DFT results

We ran PBE on cubic TaMo₃C₄ (Pm-3m) and found that its lowest Γ-point phonon frequency excluding acoustic modes (imaginary reported as negative) is -77.37 cm-1.
We ran PBEsol on orthorhombic Mg₁₄AlGa (Amm2) and found that its formation enthalpy is 0.0 eV/atom.
We ran PBEsol on orthorhombic lithium iron silicate (Amm2) and found that its magnetization M is 0.0 μB/atom.
When triple perovskite barium nickel niobate is calculated with PBE+U, the formation enthalpy is -3.0 eV/atom.
When Na2MgPbO4 (I-4m2) (at 3 GPa) is calculated with HSE03, the theoretical minimum direct band gap is 2.702 eV.
We ran WC on orthorhombic TaNb₃N₄ (Pmm2) and found that its formation enthalpy is -1.5 eV/atom.
We ran PBE on orthorhombic MgZn₂O₃ (Cmc2₁) (-3% (001) biaxial strain) and found that its unit-cell edge length a is 3.198 Å, its lattice parameter b is 16.53 Å, its c is 5.408 Å, its ρ is 4.718 g/cc, its mean NN distance is 1.970 Å and its shortest Mg–neighbor distance in the first coordination shell is 1.961 Å.
We ran PET-OMAD-S+D3(BJ) (machine-learned potential) on trigonal Al₂AsSb (P3m1) (+1% strain applied along the [1-100] axis) and found that its strain energy is 0.650 meV per atom and its uniaxial stress σ (positive in tension) is 0.811 GPa.
We ran PBEsol on CdZnS2 (P3m1) (+2% uniaxial strain along [0001]) and found that its V/N is 22 Å³/atom.
We ran PBE+D3(BJ) on trigonal Sn₂SSe₂Te (P3m1) and found that its V/N is 26 Å³/atom.
When orthorhombic ZrSi₃O₈ (Fmm2) (+1.5% (100) biaxial strain) is calculated with CHGNet 0.3.0 (machine-learned potential), the V/N is 21 Å³/atom.
When monoclinic MgHgZnTe₃ (Cm) (using the CdHgZnTe₃ cell parameters) is calculated with PBEsol, the theoretical minimum direct band gap is 0.754 eV.
When SnO2 (P42/nmc) is calculated with PBEsol (remark: doubtful: the cell is unstable against strain in DFT), the elastic stiffness c11 is 274.1 GPa, the elastic stiffness c12 is 249.6 GPa, the elastic stiffness c13 is 75.95 GPa, the elastic stiffness c33 is 211.4 GPa and the elastic stiffness c44 is -16.21 GPa.
We ran PBEsol on tetragonal FeCo₃ (P4/mmm) and found that its density of states within about 0.2 eV of the Fermi energy is 1.080 states/eV per atom, its mean magnitude of the group velocity on the Fermi surface is 3.173 10⁵ m/s, its electron spin polarization in an energy window around E_F is -59.10 %, its maximum local spin moment is 2.410 μ_B and its energy difference ΔE with respect to the Cmmm phase is 4.25 meV per atom.
We ran PBEsol+D3 on trigonal PbGe₅C₆ (P3m1) (using the PbSi₅C₆ cell parameters) and found that its reciprocal of the direction-averaged inverse hole effective mass is 0.569 m₀.
We ran optB88-vdW on monoclinic Hf₂W₂N₅ (C2/m) (+1.5% (001) biaxial strain) and found that its theoretical bandgap is 0.0 eV.
We ran PBEsol on orthorhombic Ni₃Ag₃Sn₂ (Pmm2) (-1% (010) biaxial strain) and found that its density of states within about 0.2 eV of the Fermi energy is 0.591 states/eV per atom, its strain energy is 1.448 meV per atom and its average in-plane stress (σ_xx + σ_yy)/2 (tensile > 0) is -1.492 GPa.
We ran PET-OMAD-S (machine-learned potential) on Pb2CaCl6 (I4/mmm) and found that its formation enthalpy is -1.4 eV/atom.
We ran PBEsol on Rh2O3(II)-type aluminium oxide and found that its V/N is 8 Å³/atom. Measurements on Al2O3 (R-3c) find a volume of 8.50 Å³/atom (diffraction).
We ran PBEsol on trigonal GaAlAs₂ (P3m1) (-0.75% (0001) biaxial strain) and found that its strain along the (0001) plane normal is 0.352 %.
When hexagonal tungsten mononitride (P6₃mc) is calculated with r²SCAN, the density of states within about 0.2 eV of the Fermi energy is 0.662 states/eV per atom and the mean magnitude of the group velocity on the Fermi surface is 4.120 10⁵ m/s.
When rhombohedral TiSiC₂ (R3m) is calculated with r²SCAN, the formation enthalpy is -0.2 eV/atom.
When rhombohedral KLiBi₂O₆ (R32) is calculated with TPSS (remark: doubtful: it includes the strain energy of another functional's geometry), the formation enthalpy is -1.1 eV/atom.
We ran EAM (force field) on hexagonal ZrTi₂ (P6/mmm) (+1.5% biaxial strain parallel to (0001), zero out-of-plane strain) and found that its lowest Γ-point phonon frequency excluding acoustic modes (imaginary reported as negative) is -58.83 cm-1.
We ran GLLB-SC on monoclinic GeSi₃ (P2/m) ([100] axis strained by +1%, remaining dimensions unchanged) (remark: doubtful) and found that its conduction-band effective mass is 0.25 m₀.
We ran PBE+rVV10L on tetragonal InNaO (P4/mmm) and found that its theoretical bandgap is 0.0 eV.
When cubic perovskite KMgF3 (Pm-3m) is calculated with PBE, the V/N is 13 Å³/atom. As measured, it has a volume of 12.67 Å³/atom (diffraction).
When Sn3SSeTe (P3m1) (on the lattice of Pb3SSeTe) is calculated with r²SCAN, the theoretical minimum direct band gap is 0.436 eV.
We ran PET-OMat-S (machine-learned potential) on rhombohedral Ta₂NbMoC₄ (R3m) and found that its V/N is 11 Å³/atom.
We ran LAK on full-Heusler TiFe₂Sn (-0.5% (001) biaxial strain) and found that its V/N is 14 Å³/atom. As measured, unstrained TiFe2Sn (Fm-3m) has a volume of 14.01 Å³/atom (diffraction).
We ran r²SCAN on LaVO3 (R-3c) and found that its V/N is 12 Å³/atom. Measurements on LaVO3 (Pnma) find a volume of 12.11 Å³/atom (diffraction).
We ran PBEsol on tetragonal SrFCl (P4/nmm) (using the BaFCl cell parameters) and found that its theoretical minimum direct band gap is 5.066 eV.